First-principles data

Q: What does DFT-r2SCAN give for orthorhombic W3GeSi5 (space group No. 42)?
A: The V/N is 13.7 Å^3/atom.

Task: estimate the SevenNet-0 (machine-learned potential) result for rhombohedral CoPt2NiSi2 (space group No. 160) (under an applied pressure of 20 GPa) (remark: doubtful: it relaxed to a cell whose proportions differ from the given one's by over 8%).
Answer: V/N 12.7 Å^3/atom

Experiment gives SnO2 (P42/mnm) a volume of 11.92 Å³/atom (diffraction).
Task: estimate the MACE-MPA-0 (machine-learned potential) result for trigonal stannic oxide (space group No. 154).
Answer: V/N 19.4 Å^3/atom

Task: estimate the SevenNet-l3i5 (machine-learned potential) result for tetragonal Cu2Co2AsSb (space group No. 99) (+1.5% uniaxial strain parallel to [110]).
Answer: V/N 14.5 Å^3/atom

Task: estimate the DFT-PBE result for Hf3Mn2Cu9P7 (space group Amm2).
Answer: V/N 13.9 Å^3/atom

Task: estimate the DFT-PBEsol result for A15 vanadium-gallium (under an applied pressure of 16 GPa).
Answer: V/N 12.2 Å^3/atom

Q: What does DFT-PBE give for monoclinic BaPI (space group No. 9) (+1.6% (010) biaxial strain)?
A: The V/N is 37.3 Å^3/atom.

Q: What does PET-OMAD-S (machine-learned potential) give for monoclinic Sn4Ge3Si5 (space group No. 8)?
A: The V/N is 27.4 Å^3/atom.

Task: estimate the DFT-PBEsol result for Ta4CN3 (space group R-3m).
Answer: V/N 10.7 Å^3/atom

Q: What does PET-OMat-S (machine-learned potential) give for monoclinic CuCo2AlO4 (space group No. 12) (-1% (001) biaxial strain)?
A: The V/N is 10.0 Å^3/atom.

Task: estimate the GFN1-xTB (tight binding) result for Mo4SSe7 (space group Cm) (remark: doubtful: it relaxed to a cell whose proportions differ from the given one's by over 8%).
Answer: V/N 20.0 Å^3/atom

Task: estimate the DFT-PBEsol result for orthorhombic BaSrZr2O6 (space group No. 38) (+1.5% (100) biaxial strain).
Answer: V/N 14.7 Å^3/atom

Task: estimate the PET-OMat-S (machine-learned potential) result for Sc2YN3 (space group Immm).
Answer: V/N 12.6 Å^3/atom

Experiment gives unstrained Cu3SbS4 (I-42m) a volume of 19.49 Å³/atom (diffraction).
Q: What does DFT-r2SCAN give for famatinite Cu3SbS4 (space group No. 121) (+3% (100) biaxial strain)?
A: The V/N is 19.8 Å^3/atom.

Q: What does PET-OMat-S (machine-learned potential) give for L10 PdFe (space group P4/mmm)?
A: The V/N is 13.8 Å^3/atom.

In the lab, CdTe (F-43m) at ambient pressure shows a volume of 34.01 Å³/atom (diffraction).
Task: estimate the DFT-PBEsol result for wurtzite cadmium(II) telluride (under an applied pressure of 1.5 GPa).
Answer: V/N 32.8 Å^3/atom